{"compound": "Fe3Co4As", "space_group": "Im-3m", "method": "r²SCAN", "volume per atom [Å3/atom]": 11.7}
{"compound": "KCrSn2O6", "space_group": "P2/m", "method": "r2SCAN+U", "volume per atom [Å3/atom]": 15.1}
{"compound": "Rb2MnVO4", "space_group": "I-4", "method": "r²SCAN", "volume per atom [Å3/atom]": 17.1}
{"compound": "SiPN3", "space_group": "P21", "method": "r²SCAN", "volume per atom [Å3/atom]": 11.2}
{"compound": "Mg(NO3)2", "space_group": "I-42d", "method": "GGA-PBE", "volume per atom [Å3/atom]": 15.5}
{"compound": "LiAgGa2S4", "space_group": "I-4", "method": "r²SCAN", "volume per atom [Å3/atom]": 20.8}
{"compound": "Y2CI", "space_group": "P63/mmc", "method": "r²SCAN", "volume per atom [Å3/atom]": 22.7}
{"compound": "α-quartz GeO2", "system": "spin-restricted", "method": "r²SCAN", "volume per atom [Å3/atom]": 13.6, "experiment": "GeO2 (P3121): volume = 13.54 Å³/atom (298 K, diffraction)"}
{"compound": "alpha-NaHg", "method": "GGA-PBE", "volume per atom [Å3/atom]": 26.6, "experiment": "volume = 25.26 Å³/atom (diffraction)"}
{"compound": "CuAl2Cl8", "space_group": "P21/c", "method": "r²SCAN", "volume per atom [Å3/atom]": 27.7, "experiment": "volume = 27.25 Å³/atom (diffraction)"}
{"compound": "Y2Cu2CdTe5", "space_group": "R3m", "method": "GGA-PBE", "volume per atom [Å3/atom]": 30.0}
{"compound": "Mg4O3F2", "space_group": "P-3m1", "method": "vdW-DF3-opt2", "volume per atom [Å3/atom]": 10.2}
{"compound": "RaLu2O4", "space_group": "Cmcm", "method": "HSE", "volume per atom [Å3/atom]": 15.6}
{"compound": "KAg3F3", "space_group": "C2/m", "method": "r²SCAN", "volume per atom [Å3/atom]": 16.5}
{"compound": "La2Cu5Zn12", "space_group": "R-3m", "method": "r²SCAN", "volume per atom [Å3/atom]": 15.6}
{"compound": "VFe2Rh", "space_group": "F-43m", "method": "r²SCAN", "volume per atom [Å3/atom]": 12.8}